First-principles data

We ran TM on Tl<sub>Hg</sub> in Mg<sub>2</sub>HgSe<sub>3</sub> (Cc, #9) (1-in-6 replacement) (remark: doubtful: it includes the strain energy of another functional's geometry) and found that its energy of substitution is 0.5 eV. We ran r²SCAN on Ni<sub>5</sub>CuAl<sub>4</sub> (1 1 0) (P4/mmm, #123) (6.1 Å thick) and found that its average nearest-neighbor distance ⟨d<sub>NN</sub>⟩ is 2.404 Å, its film thickness (nucleus to nucleus) is 4.250 Å and its minimum interatomic distance is 2.329 Å. When Ni substituting for Li (site 2 of 2) in Cs2Li3GaO4 (Ibam) (1 in 12) is calculated with vdW-DF-cx (remark: doubtful: it includes the strain energy of another functional's geometry), the energy of substitution is 3.8 eV. We ran GGA-PBEsol on V<sub>Rh</sub><sup>0</sup> (site 3 of 3) in Sr<sub>3</sub>Rh<sub>8</sub>B<sub>6</sub> (Fmmm, #69) (34-atom cell, chemical potentials of the pure elements) and found that its E<sub>f</sub> is 2.9 eV. We ran r2SCAN+SOC on Bi<sub>Tl</sub> in thallium monotelluride (TlTe) (C2/c, #15) (1-in-16 replacement) and found that its DOS within ~0.4 eV of E<sub>F</sub> is 0.178 states/eV per atom. We ran GGA-PBEsol on TiNiAl<sub>6</sub> (C2/m, #12) and found that its Debye temperature from elastic wave velocities is 476.3 K. When Cl substituting for O (site 2 of 4) in Ba3ZrTa2O9 (P4/mmm) (1 in 18) is calculated with HSE, the DOS within ~0.4 eV of E<sub>F</sub> is 0.168 states/eV per atom. When Sn<sub>Ir</sub> in NbIr (P4/mmm, #123) (1-in-16 replacement) is calculated with r2SCAN+SOC, the DOS within ~0.4 eV of E<sub>F</sub> is 0.717 states/eV per atom. We ran LDA on S<sub>P</sub> (site 2 of 3) in Cu<sub>4</sub>P<sub>3</sub>Se<sub>4</sub> (P-1, #2) (1-in-12 replacement) and found that its total magnetic moment per cell is 1 μ_B and its maximum local spin moment is 0.569 μ_B. We ran r²SCAN on P<sub>Se</sub> (site 4 of 8) in a sheet of ordered Hf<sub>0.6</sub>Zr<sub>0.4</sub>S<sub>0.4</sub>Se<sub>1.6</sub> (P doping level: 6.25%) and found that its work function φ is 6.2 eV. We ran HSE on Pd<sub>Ge</sub> in scheelite-type zirconium germanate (1-in-4 replacement) and found that its energy of substitution is 5.9 eV. We ran MS2 on ordered Al<sub>2</sub>SiSe<sub>0.5</sub>S<sub>0.5</sub> (I-4, #82) and found that its directionally averaged hole effective mass (harmonic mean) is 0.644 m0. When a slab model of the (110) surface of MgPd<sub>2</sub>Cu (roughly 11 Å in thickness, outermost Cu sites occupied by Mn) is calculated with HSE, the calculated band gap is 0.0 eV. We ran AM05 on Ti4PdS8 (C2/m) and found that its DOS within ~0.4 eV of E<sub>F</sub> is 0.384 states/eV per atom. When V<sub>Au</sub><sup>0</sup> (site 7 of 7) in MnAu<sub>14</sub>Ge (Amm2, #38) (32-atom host supercell) is calculated with r2SCAN+rVV10, the DOS within ~0.4 eV of E<sub>F</sub> is 0.336 states/eV per atom, the spin polarisation of the electronic states near the Fermi level is -5.97 %, the total magnetic moment per cell is 8.667 μ_B and the maximum local spin moment is 4.389 μ_B. When NaTeAsO<sub>5</sub> (P-1, #2) is calculated with MACE-MPA-0 (machine-learned potential), the Debye temperature from elastic wave velocities is 296.6 K. We ran HLE16 on InGa<sub>2</sub>P<sub>2</sub>Sb (1 0 0) (Imm2, #44) (8.1 Å thick) and found that its IP is 6.0 eV. When ordered Cd<sub>0.2</sub>Zn<sub>0.8</sub>Se<sub>0.4</sub>Te<sub>0.6</sub> (11-20) (R3m, #160) (8.4 Å thick) is calculated with TM, the IP is 5.5 eV. When Ir<sub>Zr</sub> in cubic zirconium vanadate (Pa-3, #205) (1-in-4 replacement) is calculated with GGA-PBEsol, the total magnetic moment per cell is 1 μ_B and the maximum local spin moment is 0.426 μ_B. When a slab model of the (110) surface of V<sub>5</sub>Cr<sub>3</sub> (slab thickness of about 8 Å) is calculated with HSE, the calculated band gap is 0.0 eV. We ran HSE on Cr<sub>Co</sub><sup>0</sup> in Nb<sub>2</sub>Cr<sub>3</sub>Co (R-3m, #166) (24-atom cell, chemical potentials of the pure elements) (remark: doubtful: it includes the strain energy of another functional's geometry) and found that its E<sub>f</sub> is 0.4 eV. When Ta<sub>Nb</sub> (6-fold site) in NbSeO<sub>5</sub> (P1, #1) (1-in-4 replacement) is calculated with r2SCAN+rVV10, the energy of substitution is -0.7 eV. We ran optB88-vdW on a neutral Se interstitial in W2Se3Te (Pmm2) (24-atom cell, from the pure elements) (remark: doubtful: it includes the strain energy of another functional's geometry) and found that its E<sub>f</sub> is 3.1 eV. We ran evGW0@r2SCAN on orthorhombic silicon diselenide and found that its calculated largest gap near E<sub>F</sub> is 3.393 eV and its calculated occupied-unoccupied gap is 3.393 eV. In experiments on SiSe2 (phase not stated), the band gap is 2.4 eV. When Sr<sub>2</sub>SnO<sub>2</sub>S<sub>2</sub> (0 1 0) (C2/m, #12) (3.8 Å thick) is calculated with r2SCAN+D3(BJ), the surface energy γ is 0.7 J/m2. We ran HSE on SrRhGe<sub>3</sub> (1 0 0) (I4mm, #107) (6.6 Å thick) and found that its DOS within ~0.2 eV of E<sub>F</sub> is 0.359 states/eV per atom. When a slab model of the (100) surface of indium phosphide (InP) (roughly 14 Å in thickness, outermost P sites occupied by Sb) is calculated with HSE, the calculated smallest valence-to-conduction band gap at the same k-point is 0.823 eV. We ran WC on Ta<sub>4</sub>In (0 0 1) (I4/m, #87) (6.9 Å thick) and found that its work function φ is 3.8 eV. We ran r²SCAN on Ag substituting for Rh (9-fold site) in ZrRhSn (P-62c) (1 in 12) and found that its DOS within ~0.4 eV of E<sub>F</sub> is 0.377 states/eV per atom. When fcc iridium is calculated with LDA, the cell volume per atom is 14 Å³/atom. Experiment gives Ir (Fm-3m) a volume of 14.15 Å³/atom (diffraction). We ran r2SCAN+SOC on AuInSb (1 1 0) (F-43m, #216) (4.7 Å thick) and found that its DOS within ~0.2 eV of E<sub>F</sub> is 0.449 states/eV per atom. We ran r2SCAN+D3(BJ) on Hf<sub>2</sub>TiSe<sub>2</sub>Te<sub>4</sub> (C2/m, #12) and found that its formation energy is -1.1 eV atom⁻¹.